Simulation summary

| formula | symmetry | system | functional | volume [A^3/atom] | measured |
|---|---|---|---|---|---|
| Pd7 Pt3 | No. 38 | - | EAM (force field) | 15 | - |
| D0a NbPt₃ | - | -0.5% biaxial strain in the (100) plane | PBEsol | 15 | unstrained NbPt3 (P21/m): volume 15.35 Å³/atom (diffraction) |
| Ge1 La1 Mn2 Si1 | No. 107 | +1.5% biaxial strain in the (001) plane | PBEsol | 17 | - |
| Ag4 Cu1 | No. 71 | - | r2SCAN+rVV10 | 16 | - |
| Pd5 Si3 | No. 65 | - | PBEsol | 14 | - |
| Cl2 F3 I1 Si1 | No. 64 | at 2 GPa | rVV10 | 20 | - |
| Hf2N2O | C2/m | +2% biaxial strain in the (001) plane | r2SCAN | 12 | - |
| alpha-tetrafluoromethane | No. 15 | +0.5% biaxial strain in the (001) plane | HSE06+D3 | 13 | unstrained CF4 (C2/c): volume 13.32 Å³/atom (diffraction) |
| In6GaP7 | R3 | - | GAM | 25 | - |
| Au1 Ge1 In1 S2 Se2 | No. 5 | - | HSE06 | 25 | - |
| Ba1 O3 Sb1 | No. 221 | at 2 GPa | HSE06 | 15 | - |
| Al3 Hf3 Ni1 Pt2 | No. 189 | - | MS-PBEl | 17 | - |